Within DFT-r2SCAN, C2 Nb1 Ti2 (C2/c, #15) is found to have a B$_{0}$ of 194 GPa. Within DFT-r2SCAN, Al3 Au4 Cu4 (I4/mmm, #139) is found to have a B$_{0}$ of 150 GPa. Within DFT-r2SCAN, In1 O5 Sr4 (I4, #79) is found to have a B$_{0}$ of 90 GPa. Au1 Nb1 Ni1 Zn1 (P4mm, #99) was studied in DFT-r2SCAN, where its B$_{0}$ equals 170 GPa. Al4 Ca3 Pd4 (Immm, #71) was studied in DFT-r2SCAN, where its B$_{0}$ equals 85 GPa. Within r2SCAN+rVV10, Hg1 K4 P2 (R$\bar{3}$m, #166) is found to have a B$_{0}$ of 19 GPa. Ag1 Cu4 Pd3 (I4/mmm, #139) was studied in DFT-r2SCAN, where its B$_{0}$ equals 161 GPa. In3 Zn1 Zr2 (Cmmm, #65) was studied in DFT-r2SCAN, where its B$_{0}$ equals 95 GPa. MgFeScO4 (Imma) was studied in r2SCAN+U, where its B$_{0}$ equals 173 GPa. Within DFT-r2SCAN, Al3 Co2 Cu1 Zr3 (P$\bar{6}$2m, #189) is found to have a B$_{0}$ of 137 GPa. Al1 Fe2 Ge1 (P4/mmm, #123) was studied in DFT-r2SCAN, where its B$_{0}$ equals 109 GPa. Within DFT-r2SCAN, Ag4 Ca1 P2 (R$\bar{3}$m, #166) is found to have a B$_{0}$ of 76 GPa. Measurements on Tb2O3 (Ia-3) find a bulk modulus of 148 GPa (C-type cubic bixbyite, powder, 300 K, high-pressure XRD). Within DFT-r2SCAN, cubic terbium(III) oxide is found to have a B$_{0}$ of 153 GPa. Ho1 Se2 (P4/nmm, #129) was studied in DFT-r2SCAN, where its B$_{0}$ equals 85 GPa. Within r2SCAN+rVV10, Pd1 Si1 Te3 (C2/m, #12) is found to have a B$_{0}$ of 23 GPa. Al2 Mg1 Y1 (P4/mmm, #123) was studied in DFT-r2SCAN, where its B$_{0}$ equals 67 GPa. C9H8O4S (P-1) was studied in r2SCAN+rVV10, where its B$_{0}$ equals 16 GPa. La2 Ni3 Zn2 (C2/m, #12) was studied in DFT-r2SCAN, where its B$_{0}$ equals 82 GPa. NiPtIn4 (P4/mmm) was studied in DFT-r2SCAN, where its B$_{0}$ equals 99 GPa. Within r2SCAN+rVV10, C$_{9}$H$_{10}$EuNO$_{12}$ (P$\bar{1}$, #2) is found to have a B$_{0}$ of 29 GPa. HfRh5P (P4/mmm) was studied in DFT-r2SCAN, where its B$_{0}$ equals 241 GPa. Within r2SCAN+rVV10, Ag2CdSnSe3S (Cm) is found to have a B$_{0}$ of 53 GPa. Y4Fe4In (C2/m) was studied in DFT-r2SCAN, where its B$_{0}$ equals 64 GPa. Within DFT-r2SCAN, Ti2NiPtAl2 (P-6m2) is found to have a B$_{0}$ of 158 GPa.